{"formula": "Ti2RuAl5", "sg": "P4/mmm", "xc": "DFT-PBEsol", "volume [Å³/atom]": 15.1}
{"formula": "Pt2Si", "sg": "I4/mmm", "case": "at 6 GPa", "xc": "RPBE", "volume [Å³/atom]": 15.6, "lab value": "Pt2Si (I4/mmm) at ambient pressure: volume = 15.49 Å³/atom (diffraction)"}
{"formula": "fluorite-type SrCl2", "sg": "Fm-3m", "xc": "PET-OMat-S (machine-learned potential)", "volume [Å³/atom]": 29.1, "lab value": "volume = 28.23 Å³/atom (diffraction)"}
{"formula": "TiTa2C3", "sg": "I4/mmm, no. 139", "xc": "DFT-PBE", "volume [Å³/atom]": 10.9}
{"formula": "yuanjiangite (SnAu)", "case": "(11-20) biaxial strain, ε = +1.6%", "xc": "DFT-PBE", "volume [Å³/atom]": 24.4, "lab value": "unstrained SnAu (P63/mmc): volume = 22.35 Å³/atom (diffraction)"}
{"formula": "Au2AgSn", "sg": "P-6m2", "xc": "PET-OMat-S (machine-learned potential)", "volume [Å³/atom]": 22.5}
{"formula": "L12 Ni3Ge", "sg": "Pm-3m, no. 221", "case": "at a pressure of 12 GPa", "xc": "DFT-PBEsol", "volume [Å³/atom]": 10.4}
{"formula": "MgLi", "sg": "P-6m2, no. 187", "xc": "PET-OMAD-S (machine-learned potential)", "volume [Å³/atom]": 20.9}